Calculated properties

| Formula | Space group | Case | Method | Remark | Result | lab value |
|---|---|---|---|---|---|---|
| K6CuSi2O8 | P-1 | at 300 K | DFT (r2SCAN) | - | 50% thermal conductivity accumulation frequency at 100 nm grain size 56 cm^-1; 90% thermal conductivity accumulation frequency at 100 nm grain size 237 cm^-1 | - |
| cobalt nickel silicide CoNiSi4 | P4/mmm | at a temperature of 300 K | DFT (r2SCAN) | metallic, and in good metals electrons carry most of the heat; the lattice part leaves out scattering by electrons, so may be too high | carrier thermal conductivity at 300 K according to the Wiedemann–Franz law 120 W/(m K); lattice thermal conductivity (κl) along [100] 39 W/(m K); b-axis lattice thermal conductivity 39 W/(m K); c-axis lattice thermal conductivity 37 W/(m K) | - |
| chromium vanadium fluoride CrVF6 | R-3 | - | r2SCAN+U | - | average on-site IFC (Cr) 435 N/m; average on-site IFC (V) 389 N/m; average on-site IFC (F) 143 N/m | - |
| Al2CdSeS3 | P1 | - | DFT (r2SCAN) | - | constant-volume specific heat (Cv, 298 K) 0.447 J/(g K) | - |
| Sr3Te2S | P-3m1 | at a temperature of 300 K | r2SCAN+rVV10 | - | frequency below which phonons contribute 50% of κL 53 cm^-1; frequency below which phonons contribute 90% of κL 107 cm^-1 | - |
| silver indium gallium selenide Ag2InGaSe4 | I-4 | - | r2SCAN and r2SCAN+rVV10 | - | static relative permittivity 10.9 | - |
| alpha-zinc diphosphide | P43212 | P 2p photoelectron line, reference: CoP, in space group 62 | DFT (r2SCAN) | - | core-electron binding energy (CEBE) measured from the VB top 128.48 eV; XPS chemical shift -1.02 eV; initial-state BE shift -1.60 eV; screening contribution to ΔEB 0.58 eV | - |
| BaSrGeO4 | P212121 | electrons | r2SCAN+SOC | - | thermoelectric power at 300 K and a carrier density of 1e+18 cm⁻³ -379 μV/K; thermoelectric power at 300 K and a carrier density of 1e+19 cm⁻³ -191 μV/K; thermoelectric power at 300 K and a carrier density of 1e+20 cm⁻³ -57 μV/K | - |
| calcium bismuth tin oxide CaBi2SnO8 | Cmmm | at a temperature of 300 K | DFT (r2SCAN) | - | lattice thermal conductivity (κl) along [100] 13 W/(m K); b-axis lattice thermal conductivity 8.4 W/(m K); c-axis lattice thermal conductivity 15 W/(m K) | - |
| KH3PO3F | P21/c | - | DFT (r2SCAN) | - | constant-volume specific heat (Cv, 298 K) 0.877 J/(g K) | - |
| pabstite (SnBaSi3O9) | - | at a temperature of 300 K | DFT (r2SCAN) | - | a-axis lattice thermal conductivity of a single 100 nm grain 1.9 W/(m K); lattice contribution to the thermal conductivity along b within one grain of size 100 nm 1.9 W/(m K); c-axis κph within one 100 nm crystallite 3.3 W/(m K) | - |
| scheelite-type hafnium silicate | I41/a | - | DFT (r2SCAN) | - | distance to the convex hull 71 meV atom⁻¹; cohesive energy of the solid 7.11 eV atom⁻¹; density ρ 7.71 g/cm³; formation enthalpy with spin-orbit coupling -3.377 eV atom⁻¹ | density = 7.76 g/cm³ (scheelite type); HfSiO4 (I41/amd): formation enthalpy = -2050 kJ/mol (powder, 298 K, drop solution calorimetry) |
| Bi3O4F | P2/c | conduction-band electrons | r2SCAN+SOC | - | thermoelectric power at 900 K and a carrier density of 1e+18 cm⁻³ -636 μV/K; thermoelectric power at 900 K and a carrier density of 1e+19 cm⁻³ -440 μV/K; thermoelectric power at 900 K and a carrier density of 1e+20 cm⁻³ -255 μV/K; thermoelectric power at 900 K and a carrier density of 1e+21 cm⁻³ -118 μV/K | - |
| kaolinite (Al2Si2O9H4) | - | - | r2SCAN and r2SCAN+rVV10 | - | electronic contribution to the dielectric constant 2.47; ε0 − ε∞ 3.25; index of refraction (n) 1.57; refractive index anisotropy (Δn) 0.015; sub-bandgap reflectance 0.049; electronic polarisability 12.7 Å³ per formula unit | refractive index = 1.565 (kaolinite, at 589 nm, single listed index), size of the birefringence = 0.007 (kaolin) |
| silver magnesium tin sulfide Ag2MgSnS4 | I-4 | - | DFT (r2SCAN) | - | stiffness coefficient c11 68.6 GPa; stiffness coefficient c12 51.4 GPa; stiffness coefficient c13 51.1 GPa; stiffness coefficient c33 67.3 GPa; stiffness coefficient c44 19.8 GPa; stiffness coefficient c66 23.3 GPa | - |
| sodium tantalum chloride | P21/c | - | r2SCAN+rVV10 | - | atomic volume 25.2 A^3/atom | volume = 26.33 Å³/atom (diffraction) |